Task: estimate the DFT (PBEsol) result for MoMn2Si (Fm-3m, no. 225).
Answer: volume 12 Å³/atom

Q: What does DFT (PBE) give for SnSb7 (R-3, no. 148)?
A: The volume is 31 Å³/atom.

Q: What does PET-OMat-S+D3(BJ) (machine-learned potential) give for In4GaP3Sb2 (Cm, no. 8)?
A: The volume is 28 Å³/atom.

Task: estimate the DFT (PBEsol) result for Zr4Co4Sb3As (P-43m, no. 215).
Answer: volume 18 Å³/atom

Q: What does DFT (PBEsol) give for Pb2BiTaO6 (Amm2, no. 38) (-0.5% equibiaxial strain in (001))?
A: The volume is 17 Å³/atom.

Task: estimate the rev-vdW-DF2 result for Ge4SSe2Te (Pm, no. 6) (ε_[100] = -2%, uniaxial).
Answer: volume 24 Å³/atom

Task: estimate the rev-vdW-DF2 result for SnReSe4 (P-3m1, no. 164).
Answer: volume 23 Å³/atom

Task: estimate the optB88-vdW result for TaSnS2Se2 (P3m1, no. 156) (-2.4% equibiaxial strain in (0001)).
Answer: volume 23 Å³/atom

Q: What does r2SCAN meta-GGA give for ZrWMo4N6 (P3m1, no. 156) (ε_[1-100] = +2.4%, uniaxial)?
A: The volume is 10 Å³/atom.

Q: What does DFT (PBE) give for Mn2Pt3Si2 (Pbam, no. 55)?
A: The volume is 15 Å³/atom.

Q: What does PET-MAD-S 1.6 (machine-learned potential) give for TaNb2C3 (P-3m1) (+3.6% uniaxial strain along [0001])?
A: The volume is 11 Å³/atom.

Task: estimate the PET-OMat-S (machine-learned potential) result for V2CrTa3C6 (C2/m, no. 12).
Answer: volume 10 Å³/atom

Q: What does DFT (PBE) give for ordered Hf0.5Zr0.5N (C2/m, no. 12) (ε_[100] = +1%, uniaxial)?
A: The volume is 12 Å³/atom.

Task: estimate the r2SCAN+rVV10 result for Cu4Zn4AsP3 (P-43m, no. 215).
Answer: volume 15 Å³/atom

Q: What does PET-OMAD-S (machine-learned potential) give for Zn4TeSSe2 (P3m1, no. 156) (-2% equibiaxial strain in (0001))?
A: The volume is 22 Å³/atom.

Task: estimate the DFT (PBE) result for BaSrTi2O6 (P4/mmm) (at 6 GPa).
Answer: volume 12 Å³/atom

Task: estimate the DFT (PBEsol) result for Ruddlesden-Popper Ba2ZrS4 (+0.5% equibiaxial strain in (001)).
Answer: volume 27 Å³/atom

Q: What does PBE+D3(BJ) give for BiNbSe4 (P-6m2, no. 187) (-2.4% equibiaxial strain in (0001))?
A: The volume is 23 Å³/atom.

Task: estimate the DFT (PBEsol) result for Sr2ZrSnO6 (P4/m, no. 83).
Answer: volume 13 Å³/atom

Q: What does DFT-LDA give for MgSn2O4 (C2/m, no. 12)?
A: The volume is 13 Å³/atom.

In experiments on LiCoPO4 (Pnma), the volume is 10.09 Å³/atom (298 K, diffraction).
Q: What does PET-OMat-S (machine-learned potential) give for LiCoPO4 (I-4, no. 82)?
A: The volume is 12 Å³/atom.

When YHg (Pm-3m) is measured, the volume is 24.92 Å³/atom (diffraction).
Task: estimate the DFT (PBE) result for YHg (Pm-3m, no. 221).
Answer: volume 26 Å³/atom

Task: estimate the DFT (PBE) result for ordered Hf0.4Zr0.6Se2 (C2/m, no. 12) (ε_[010] = +1.5%, uniaxial).
Answer: volume 22 Å³/atom

Q: What does MACE-MPA-0 (machine-learned potential) give for In3PAs2 (Pmm2, no. 25) (+2% equibiaxial strain in (001))?
A: The volume is 29 Å³/atom.

Task: estimate the DFT (PBE) result for CaCdZn (Ima2) (-3% biaxial strain in the (001) plane).
Answer: volume 23 Å³/atom

Experimentally, NiAs (P63/mmc) has a volume of 14.07 Å³/atom (diffraction).
Task: estimate the r2SCAN+rVV10 result for niccolite (NiAs).
Answer: volume 14 Å³/atom

Q: What does DFT (PBEsol) give for La2VAlO6 (P4/mmm, no. 123)?
A: The volume is 11 Å³/atom.

Q: What does rigid-ion Morse (force field) give for BaSrZr2O6 (R3m, no. 160) (remark: doubtful)?
A: The volume is 15 Å³/atom.

Task: estimate the PET-OMat-S (machine-learned potential) result for In2GaAlP2As2 (Pm, no. 6) (46% unlike-species pairs, Pm ordering).
Answer: volume 25 Å³/atom

Task: estimate the PBE+D3(BJ) result for AgSbCl4 (C2/m, no. 12) (+2% equibiaxial strain in (100)).
Answer: volume 27 Å³/atom

Task: estimate the SevenNet-0 (machine-learned potential) result for HfTaNb2C4 (P-6m2, no. 187) (ε_[0001] = -1.5%, uniaxial).
Answer: volume 14 Å³/atom

Q: What does PET-OMAD-S (machine-learned potential) give for Sr2TiSnO6 (I4/m, no. 87) (ε_[001] = +3%, uniaxial)?
A: The volume is 13 Å³/atom.